Calculated properties

When AuRbO2 [Cmcm, No. 63] is calculated with GGA-PBE, the calculated energy gap is 1.44 eV.

We ran r²SCAN on GaIn5As6 [P-4m2, No. 115] (at 0.5 GPa) and found that its average volume per atom is 27.3 Å3/atom.

When Ru5Pt3 [P-6m2] is calculated with GGA-PBEsol, the density of states within about 0.2 eV of the Fermi energy is 1.099 states/eV per atom, the shear modulus (VRH average) is 105.4 GPa, the VRH-averaged elastic modulus E is 284.7 GPa, the C11 is 557.5 GPa, the C12 is 206.2 GPa and the C13 is 205.4 GPa.

When KBC7 [Amm2, No. 38] is calculated with PW91, the calculated energy gap is 0.46 eV.

When ZnCd3Te4 [Cm, No. 8] (under biaxial strain of +3% in the (001) plane, other dimensions fixed) is calculated with bond-order (force field), the strain energy E_s is 15.68 meV/atom and the ⟨σ_∥⟩ (tension positive) is 2.430 GPa.

We ran SevenNet-l3i5 (machine-learned potential) on Fe4MnNb [P-6m2, No. 187] and found that its bulk modulus is 127 GPa.

When Mo3WSe2Te6 [Cm, No. 8] is calculated with rev-vdW-DF2, the formation energy is -0.30 eV per atom.

When Zn2MgO3 [Cm, No. 8] is calculated with DFT-LDA, the minimum distance from O to its nearest neighbors is 1.939 angstrom and the longest O–X distance (X = first-shell neighbor) is 1.966 angstrom.

When orthorhombic SnS [Pnma, No. 62] is calculated with DFT-LDA, the calculated energy gap is 0.54 eV. When it is measured, the band gap is 1.08 eV (orthorhombic).

When 10H-ZnS (biaxial ε_∥ = +1%, (0001) plane) is calculated with GGA-PBEsol, the average volume per atom is 19.5 Å3/atom. Experiment gives unstrained ZnS (10-layer polytype, P63mc) a volume of 19.76 Å³/atom (diffraction).

We ran GGA-PBEsol on In2Ti4SiO [P-3m1, No. 164] and found that its formation energy is -0.83 eV per atom.

We ran GGA-PBE on NiCO3 [R-3c, No. 167] and found that its mass density is 4.270 g/cm3, its mean NN distance is 1.454 angstrom, its unit-cell parameter a is 4.634 angstrom, its c is 14.89 angstrom and its mean bond length between the Ni site and its 6 nearest neighbours is 2.092 angstrom. In the lab, it shows a density of 4.388 g/cm³ (gaspeite) and a = 4.602, c = 14.729 Å (calcite structure, powder, 300 K, energy-dispersive XRD).

We ran CHGNet 0.3.0 (machine-learned potential) on MgHgF4 [Cmmm] (+0.8% biaxial strain in the (100) plane) and found that its average volume per atom is 14.6 Å3/atom.

When VNiLiO4 [Cmcm, No. 63] (sheared by +1.8% between the [010] and [100] axes) is calculated with GGA-PBE, the largest atomic spin magnetic moment is 1.545 μ_B, the strain energy E_s is 0.534 meV/atom and the shearing stress (τ) is 0.907 GPa.

When defect chalcopyrite In2ZnTe4 is calculated with PET-OMAD-S (machine-learned potential), the formation energy is -0.32 eV per atom.

We ran GGA-PBE on Ga2PSb [R3m] (-1.2% biaxial strain in the (11-20) plane) and found that its unit-cell parameter a is 4.119 angstrom, its c is 40.20 angstrom, its mass density is 4.880 g/cm3, its mean NN distance is 2.463 angstrom, its minimum distance from Ga to its nearest neighbors is 2.357 angstrom and its longest Ga–X distance (X = first-shell neighbor) is 2.666 angstrom.

We ran GGA-PBE on NbScMg2O6 [P4/mmm, No. 123] (remark: doubtful) and found that its hole effective mass (harmonic mean over directions) is 1.825 m₀.

We ran PBE+D3(BJ) on La2Se3 [R-3m] and found that its mass density is 5.359 g/cm3, its mean NN distance is 2.934 angstrom, its unit-cell parameter a is 4.421 angstrom, its c is 28.27 angstrom and its mean bond length between the La site and its 6 nearest neighbours is 3.026 angstrom. Experiment gives La2Se3 (cubic, I-43d) a density of 6.15 g/cm³ (theoretical density).

When rock-salt RbCl [Fm-3m] (at 4.5 GPa) is calculated with MACE-MPA-0 (machine-learned potential), the average volume per atom is 30.7 Å3/atom. In the lab, RbCl (Fm-3m) at ambient pressure shows a volume of 35.60 Å³/atom (diffraction).

When CuScRbN2 [P-4m2, No. 115] is calculated with MACE-MPA-0 (machine-learned potential), the average volume per atom is 19.3 Å3/atom.

When Sn6S5Se [P2/m, No. 10] (lattice parameters set to Pb6S5Se values) is calculated with r²SCAN, the mean NN distance is 2.990 angstrom and the mean bond length between the Sn site and its 6 nearest neighbours is 3.004 angstrom.

We ran AM05 on PbSi3C2Ge2 [Cmm2] and found that its density of states within about 0.2 eV of the Fermi energy is 0.266 states/eV per atom.

When NbTaZrTiS8 [P2/m, No. 10] is calculated with PET-MAD-S 1.6 (machine-learned potential) (remark: doubtful: it includes the strain energy of another functional's geometry), the formation energy is -1.40 eV per atom.

When Al4Ce [I4/mmm, No. 139] is calculated with GGA-PBE (remark: doubtful), the density of states within about 0.2 eV of the Fermi energy is 1.435 states/eV per atom and the spin polarisation in the vicinity of the Fermi level is 50.68 %.